Computed values

Compound	Symmetry	Case	Method	Result	experiment
C16F8I2	P21/c	at 8 GPa	rVV10	average volume per atom 11.7 Å^3/atom	C16F8I2 (P21/c) at ambient pressure: volume 15.33 Å³/atom (123 K, diffraction)
Hf2Nb3Te4	Cm	[001]–[010] shear strain: +3.6%	HISS	theoretical E_g 0.00 eV	-